rev-vdW-DF2 predicts that S1 Se1 Ta1 (Cm, no. 8) has a computed band gap of 0.00 eV. Experimentally, S1 Se1 Ta1 (1T, P-3m1) has a band gap of 0 eV (a metal, no gap). WC predicts that Al1 Ga1 Pt2 Rh1 (Cmmm, no. 65) (1 + 1 superlattice) (remark: doubtful: the k-mesh, or the interpolation on it, may be too coarse) has a DOS near EF (about ±0.4 eV) of 0.292 states/eV per atom. LDA gives Cu3 Ni1 Pd4 (P4/mmm, no. 123) a DOS near EF (about ±0.4 eV) of 1.049 states/eV per atom, a spin polarisation in the vicinity of the Fermi level of -27.33 %, a highest spin magnetic moment among all atomic sites of 0.765 μ_B, a magnetocrystalline anisotropy energy E_MCA (positive favors an easy axis) of -0.022 meV/atom, a uniaxial magnetocrystalline anisotropy constant Ku (positive for easy axis) of -0.276 MJ/m³ and an orbital magnetic moment of the most magnetic element of 0.088 μ_B. HSE06 predicts that MgAsP (I212121) (1 + 1 superlattice) has a Hill-averaged shear modulus GH of 22.68 GPa, a Young's modulus (Voigt–Reuss–Hill average) of 58.18 GPa, a ν_VRH of 0.283, a speed of sound (longitudinal, polycrystalline) of 4.851 km/s, a transverse acoustic velocity vT in polycrystalline form of 2.670 km/s and an elastic Debye temperature θD of 313.1 K. r2SCAN gives Al1 Cd1 Rh4 Ti1 Zn1 (P4/mmm, no. 123) (1 + 1 superlattice) a formation energy of -0.71 eV per atom. HSE06+D3(BJ) predicts that NbS2H (R3m) has a bulk modulus B0 of 73 GPa. rev-vdW-DF2 predicts that Bi1 Ta1 Ti1 (P4/nmm, no. 129) (remark: doubtful: it includes the strain energy of another functional's geometry) has a formation energy of 0.09 eV per atom. PBEsol predicts that F8 K2 La1 Lu1 (P4/mmm, no. 123) (2 + 2 superlattice) has a crystal density of 4.795 g/cc, a mean nearest-neighbor separation of 2.395 Å, an a-axis lattice constant of 3.904 Å, a unit cell dimension c of 24.73 Å, a mean interatomic distance between lanthanum and its 8 nearest neighbouring atoms of 2.385 Å and a mean interatomic distance between lutetium and its 8 nearest neighbouring atoms of 2.302 Å. r2SCAN gives Sr2SiGeO6 (Pmma) (2 + 2 superlattice) a hole effective mass (harmonic mean over directions) of 1.125 m_0 and a median photon energy of the optical transitions of 11.31 eV. r2SCAN gives YNiCuCd (R3m) an atomic volume of 18.2 Å^3/atom. AM05 predicts that BeCu2SiSe2S2 (Amm2) (3 + 3 superlattice) (remark: doubtful: it includes the strain energy of another functional's geometry) has a formation energy of -0.41 eV per atom. r2SCAN predicts that BST 50/50 (BaSrTi2O6) (Pmm2, no. 25) (1 + 1 superlattice) (remark: doubtful) has a hole effective mass (harmonic mean over directions) of 1.203 m_0. r2SCAN+D3(BJ) predicts that Ag1 Au1 O2 (P2/m, no. 10) (1 + 1 superlattice) has a median photon energy of the optical transitions of 1.717 eV. PBEsol gives Fe1 Nb2 (I4/mcm, no. 140) an atomic volume of 15.2 Å^3/atom. LDA gives PdGa (Pm-3m) an atomic volume of 14.0 Å^3/atom. When PdGa (P213) is measured, the volume is 14.68 Å³/atom (295 K, diffraction). PBEsol predicts that Al1 Cu2 Ga1 S4 (P2221, no. 17) (2 + 2 superlattice) has a strong-absorption onset (α = 10 μm⁻¹) of 2.256 eV, a power reflection coefficient at 589 nm of 29.09 %, a 589 nm refractive index of 3.327, an imaginary part of the refractive index at 589 nm of 0.207, a 193 nm refractive index of 2.646 and an imaginary part of the refractive index at 193 nm of 1.896. LDA predicts that Ga2 Mg1 Ti2 Zn1 (P-3m1, no. 164) (2 + 2 superlattice) has a formation energy of -0.27 eV per atom. r2SCAN predicts that Al2 S2 Te1 (I41md, no. 109) has a strong-absorption onset (α = 10 μm⁻¹) of 3.401 eV, a power reflection coefficient at 589 nm of 18.71 %, a 589 nm refractive index of 2.524, an imaginary part of the refractive index at 589 nm of 0.000, a 193 nm refractive index of 2.406 and an imaginary part of the refractive index at 193 nm of 2.037. PET-OMAD-S (machine-learned potential) gives Cs1 Mg2 Rb1 Sb2 (P4mm, no. 99) a bulk modulus B0 of 20 GPa. PET-MAD-S 1.6 (machine-learned potential) gives C1 Ga1 Nb1 Ta1 (Pc, no. 7) (2 + 2 superlattice) a bulk modulus B0 of 176 GPa. TPSS predicts that SnPbTe2 (P4/nmm) (2 + 2 superlattice) has a computed band gap of 0.41 eV. r2SCAN gives Ge1 Ni1 Ru1 Si1 Sr1 (P-4m2, no. 115) (2 + 2 superlattice) a crystal density of 6.417 g/cc, a mean nearest-neighbor separation of 2.541 Å, an a-axis lattice constant of 4.057 Å, a unit cell dimension c of 10.95 Å, a mean interatomic distance between germanium and its 4 nearest neighbouring atoms of 2.402 Å and a mean interatomic distance between silicon and its 4 nearest neighbouring atoms of 2.337 Å. HSE06 predicts that zincblende germanium carbide has an effective mass of electrons of 0.31 m_0. RPA@r2SCAN predicts that Cu3Au-type PtCu3 has a formation energy of -0.16 eV per atom. As measured, it has a formation enthalpy of -43.2 kJ/mol. N12-SX gives Rb2CuAuC4 (P4/mmm) (3 + 3 superlattice) a median photon energy of the optical transitions of 6.103 eV. PET-OMat-S (machine-learned potential) gives Ba1 H1 Mg1 Sb1 (P4/nmm, no. 129) an elastic stiffness coefficient c44 of 28.31 GPa, a maximum phonon frequency at Γ (simulation cell) of 721.1 cm^-1, a ν_VRH of 0.218, a speed of sound (longitudinal, polycrystalline) of 3.493 km/s, a transverse acoustic velocity vT in polycrystalline form of 2.097 km/s and an elastic Debye temperature θD of 233.2 K. SOGGA gives CoNiCuSn (Amm2) (1 + 1 superlattice) (remark: doubtful: it includes the strain energy of another functional's geometry) a formation energy of -0.09 eV per atom. SG4 predicts that Ge1 Hg2 P4 Sn1 (I-4, no. 82) has a computed band gap of 0.00 eV. PBEsol gives MnP-type iridium monosilicide an atomic volume of 14.0 Å^3/atom. Measurements on it find a volume of 13.99 Å³/atom (diffraction). SG4 gives AgCuCdSnS4 (I-4) a strong-absorption onset (α = 10 μm⁻¹) of 1.301 eV, a power reflection coefficient at 589 nm of 21.09 %, a 589 nm refractive index of 2.409, an imaginary part of the refractive index at 589 nm of 0.768, a 193 nm refractive index of 2.099 and an imaginary part of the refractive index at 193 nm of 1.829. vdW-DF3-opt1 predicts that YPtPdIn (P63mc) has a DOS near EF (about ±0.4 eV) of 0.531 states/eV per atom. r2SCAN gives Ge2 Hf1 Ni2 V1 (Pmm2, no. 25) (2 + 2 superlattice) a formation energy of -0.44 eV per atom.